Task: estimate the r2SCAN+D3(BJ) result for wurtzite GaP.
Answer: θ$_D$ from the mean sound velocity 446.1 K
When GaP (zincblende, F-43m) is measured, the Debye temperature is 456 K.

Task: estimate the vdW-DF-cx result for VFe (Pm$\bar{3}$m, no. 221).
Answer: θ$_D$ from the mean sound velocity 439.6 K

Task: estimate the PBEsol result for NbAs (P6$_3$/mmc, no. 194).
Answer: θ$_D$ from the mean sound velocity 448.9 K
In experiments on NbAs (Weyl semimetal phase, I41md), the Debye temperature is 450 K (single crystal, calorimetric, thermal relaxation calorimetry).

Task: estimate the PBEsol result for In$_2$AlAs$_3$ (P3m1, no. 156).
Answer: θ$_D$ from the mean sound velocity 271.4 K

Task: estimate the PBEsol result for GaBSb$_2$ (P3m1, no. 156).
Answer: θ$_D$ from the mean sound velocity 300.0 K

Task: estimate the PBE result for In$_2$GaSb$_2$As (Imm2, no. 44).
Answer: θ$_D$ from the mean sound velocity 217.1 K

Task: estimate the PBEsol result for bcc Fe (Im$\bar{3}$m, no. 229).
Answer: θ$_D$ from the mean sound velocity 515.2 K
Experimentally, it has a Debye temperature of 470 K (compiled low-temperature limit).

Task: estimate the LDA result for LaSc$_2$S$_4$I (P4/mmm, no. 123).
Answer: θ$_D$ from the mean sound velocity 226.5 K

Task: estimate the PBEsol result for Ru.
Answer: θ$_D$ from the mean sound velocity 581.2 K
As measured, it has a Debye temperature of 600 K (0 K).

Q: What does LDA give for InBi (F-43m)?
A: The θ$_D$ from the mean sound velocity is 145.9 K.
When InBi (P4/nmm) is measured, the Debye temperature is 120 K (single crystal, calorimetric, adiabatic heat-pulse calorimetry).

Q: What does PET-OMat-S (machine-learned potential) give for In$_6$AlSb$_2$As$_5$ (Cm, no. 8)?
A: The θ$_D$ from the mean sound velocity is 230.5 K.

Q: What does PET-OMAD-S (machine-learned potential) give for IrAl$_3$ (Pm$\bar{3}$m, no. 221)?
A: The θ$_D$ from the mean sound velocity is 329.1 K.

Q: What does PBE give for ordered AlAs$_{0.5}$Sb$_{0.5}$ (P3m1, no. 156)?
A: The θ$_D$ from the mean sound velocity is 318.2 K.

Q: What does BLYP give for L10 PdPt (P4/mmm, no. 123)?
A: The θ$_D$ from the mean sound velocity is 200.7 K.

Q: What does PBE give for WCo2Al (P4/mmm)?
A: The θ$_D$ from the mean sound velocity is 506.1 K.

Q: What does PBEsol give for Al (Fm-3m)?
A: The θ$_D$ from the mean sound velocity is 441.3 K.
Experiment gives Al (Fm-3m) a Debye temperature of 385 K (calorimetric, fit at T near theta/2).